compound & space group & case & measured & theory & volume [Å^3/atom] \\
\hline
RuLaSi₃ & #107 & - & - & r²SCAN & 18 \\
CsCl-type MoTa & - & - & - & LDA & 16 \\
hcp Re & - & - & volume = 14.71 Å³/atom (diffraction) & r²SCAN & 15 \\
YNaSe₂ & #166 & - & - & PET-OMAD-S (machine-learned potential) & 25 \\
MoHfN & #156 & - & - & GGA-PBEsol & 13 \\
Mg₂CaAs₂ & #164 & ε_biax = +1.5% in the (0001) plane & unstrained Mg2CaAs2 (P-3m1): volume = 23.26 Å³/atom (diffraction) & GGA-PBEsol & 23 \\
BiAgCs₂Br₆ & #225 & - & - & r²SCAN & 36 \\
defect chalcopyrite CdGa2Se4 & I-4 & - & volume = 25.28 Å³/atom (diffraction) & GGA-PBEsol & 25 \\
scheelite WCaO₄ & - & - & volume = 13.02 Å³/atom (298 K, diffraction) & GGA-PBEsol & 13 \\
VNb₂CN₂ & #107 & - & - & PET-OMAD-S (machine-learned potential) & 10 \\
cubic Na₃SbSe₄ & - & ε_biax = +1% in the (001) plane & unstrained Na3SbSe4 (I-43m): volume = 26.38 Å³/atom (diffraction) & GGA-PBEsol & 26 \\
Al₂GaN₃ & #156 & - & - & GGA-PBEsol & 11 \\
rock-salt SrSe & #225 & uniaxially strained by +0.75% along [001] & unstrained SrSe (Fm-3m): volume = 30.23 Å³/atom (diffraction) & MS2 & 31 \\
Ca2PI & R-3m & at 2 GPa & Ca2PI (R-3m) at ambient pressure: volume = 29.75 Å³/atom (diffraction) & PET-OMat-S (machine-learned potential) & 28 \\
rock-salt MgS & Fm-3m & - & volume = 17.61 Å³/atom (diffraction) & GGA-PBEsol & 17 \\
rhombohedral AlLaO₃ & - & ε_biax = +0.5% in the (0001) plane & unstrained AlLaO3 (R-3c): volume = 11.05 Å³/atom (diffraction) & GGA-PBEsol & 11 \\